Formula & Space group & Case & Method & Result & lab value \\
\hline
InSnSbO6 & P312 & - & HSE06 & formation energy -1.46 eV per atom & - \\
Rb$_{2}$NiP & P$\bar{3}$m1 & - & r2SCAN+rVV10 & formation energy -0.32 eV per atom & - \\
KNa2Ag2Cl5 & I4/mmm & - & r2SCAN & volume per atom 23.4 Å³ per atom & - \\
BiCdO$_{3}$ & R3 & - & HSE06 & calculated smallest direct gap 1.91 eV & - \\
SnI3Cl3 & P-1 & - & HSE06 & calculated smallest direct gap 2.40 eV & - \\
InTiTaO$_{6}$ & P4$_{2}$nm & temperature: 300, bands: hse06, carriers: holes, doping: 19 & AMSET (r2SCAN's bands fitted to HSE06's, with spin-orbit coupling) & μ$_{p}$ at 300 K from AMSET 24 cm² V⁻¹ s⁻¹; hole drift mobility along the second-best axis at T = 300 K from AMSET 26 cm² V⁻¹ s⁻¹; Fröhlich scattering fraction for holes in the impurity-free crystal at 300 K 98 %; hole POP scattering rate at 300 K (undoped crystal) 38.9 per ps; μ$_{h}$ (p = 10¹⁹ cm⁻³, 300 K, AMSET) 27 cm² V⁻¹ s⁻¹; AMSET electrical conductivity at 300 K for a hole concentration of 10¹⁹ cm⁻³ 44 S/cm & - \\
LiMoAsO$_{6}$ & R3 & - & r2SCAN & volume per atom 10.1 Å³ per atom & LiMoAsO6 (Pna21): volume 11.39 Å³/atom (diffraction) \\
Sc$_{2}$TiPt$_{3}$ & Cmmm & - & r2SCAN & calculated bandgap energy 0.00 eV & - \\